First-principles data

Calculations on BeZnTe2 (Pmn21) with PBEsol yield a static k value of 10.1.

Calculations on Y2InN (R-3m) with PBEsol yield a Debye temperature (elastic) of 343.8 K.

With SOGGA, we obtain for CuNiGe3O8 (Cm) (remark: doubtful: the gap is so narrow that the bands may be inverted) a hole effective mass (harmonic mean over directions) of 3.761 m_0.

Calculations on cubic diamond (C) (under uniaxial strain of -0.5% in the [110] direction) with PBEsol yield a computed lowest direct band-gap energy E_dir of 5.482 eV. Experimentally, unstrained C (diamond, Fd-3m) has a smallest direct gap of 7.5 eV (approximate).

Calculations on Ti4PdInC2 (P-6m2) with HSE03 yield a density of electronic states g(E) within roughly 0.2 eV on either side of the Fermi level of 0.571 states/eV per atom.

With OFR2, we obtain for LaPdZnSi2 (I-4m2) a formation enthalpy of -0.79 eV atom⁻¹.

With PBEsol, we obtain for TaB2 (Pmmn) a bulk modulus of 261 GPa. Experimentally, TaB2 (AlB2-type hexagonal, P6/mmm) has a bulk modulus of 336.3 GPa (powder, equation of state from high-pressure X-ray diffraction).

Calculations on Ta3Cu2 (I4/mmm) (at 4 GPa) with PBEsol yield a lowest optical phonon frequency at Γ (imaginary shown as negative) of 102.5 cm-1.

Calculations on TiIr (Cmcm) with r²SCAN+SOC yield a computed bandgap energy of 0.00 eV. Experiment gives TiIr (phase not stated) a band gap of 0 eV (a metal, no gap).

Calculations on TiNi2In (Fm-3m) with HSE06 (remark: doubtful: it includes the strain energy of another functional's geometry) yield a formation enthalpy of -0.39 eV atom⁻¹. In experiments on TiNi2In (Fm-3m), the formation enthalpy is -114 kJ/mol, or -0.295 eV per atom (by high-temperature direct reaction calorimetry).

Calculations on CaBiAsO6 (P312) with r2SCAN yield a calculated density of 5.915 g/cc, an average nearest-neighbour interatomic distance of 1.939 angstrom, an a of 5.204 angstrom, a cell parameter along the c axis of 5.026 angstrom and an average Ca-site bond length (6 nearest neighbors) of 2.401 angstrom.

With SOGGA11, we obtain for VMo7 (P4/mmm) a density of electronic states g(E) within roughly 0.2 eV on either side of the Fermi level of 0.597 states/eV per atom.

Calculations on KAu2PSe4 (I222) with BEEF-vdW yield a lowest optical phonon frequency at Γ (imaginary shown as negative) of 18.65 cm-1.

Calculations on Ba2GaNbO6 (Fm-3m) (under biaxial strain of +3% in the (111) plane, other dimensions fixed) with TASK yield a computed bandgap energy of 3.96 eV.

Calculations on GaAlAsSb (R3m) (under biaxial strain of -3% in the (0001) plane, other dimensions fixed) with r2SCAN yield an elastic strain energy of 23.51 meV/atom and a mean in-plane stress (negative in compression) of -5.072 GPa.

Calculations on SnBiO2Br (I4mm) with LDA yield a computed lowest direct band-gap energy E_dir of 1.610 eV.